First-principles data

Formula; Symmetry; System; Functional; Remark; Result; measured
triclinic CuWO₄; -; -; revPBE; it relaxed far from the starting structure; atomic volume 13.2 Å3/atom; volume 11.10 Å³/atom (diffraction)
sulvanite Cu3NbS4; P-43m; on the r2SCAN structure; DD-RSH-CAM with spin-orbit coupling; -; calculated bandgap 3.21 eV; -
defect chalcopyrite CdIn₂Te₄; I-4, tetragonal; -; revPBE+D3; -; atomic volume 34.0 Å3/atom; volume 34.10 Å³/atom (diffraction)
rock-salt TaC; Fm-3m; -; vdW-DF-cx; -; E_form -0.71 eV atom⁻¹; formation enthalpy -35 kcal/mol, or -0.759 eV/atom (298 K)
orthorhombic CaZrO₃; Pnma, orthorhombic; -; HSE06+D3; -; E_form -3.52 eV atom⁻¹; formation enthalpy -1766.9 kJ/mol (perovskite, 298.15 K)
rutile MgF2; P42/mnm; -; HSEsol; the highest polar mode's; zone-center TO phonon frequency 461 cm-1; -
A15 V3Sn; Pm-3n; -; r2SCAN, corrected for spin-orbit coupling; -; E_form -0.15 eV atom⁻¹; formation enthalpy -66.9 kJ/mol (cubic, 298 K)
ScAg₂; I4/mmm, tetragonal; -; PBE0; -; "lattice constant a 3.543 Å; lattice parameter c 8.978 Å"; a = 3.519, c = 8.992 Å (MoSi2 type)